DFT results

Crystal; Symmetry; System; experiment; Functional; Volume per atom [Å³/atom]
MgZn₂Se₃; P3m1, #156; -; -; PBEsol; 23.6
hexagonal Ni₂In; P6₃/mmc, #194; pressurized to 6 GPa; Ni2In (P63/mmc) at ambient pressure: volume 12.97 Å³/atom (diffraction); PET-OMat-S (machine-learned potential); 13.5
LuAlO₃; R3c, #161; -; -; PBEsol; 10.0
W₃MoS₈; P-6m2, #187; -; -; rVV10; 18.6
Sb₁₀Te₃; R-3m, #166; under biaxial strain of -1.5% in the (0001) plane; unstrained Sb10Te3 (R-3m): volume 30.84 Å³/atom (293 K, diffraction); PBEsol; 30.1
HoFe10Si2; Immm; -; -; PBE; 12.6
In₃Ga₂N₅; R3m, #160; -; -; PBE; 14.3
Pd₃Au₃Sn₂; Amm2, #38; -; -; PBEsol; 17.0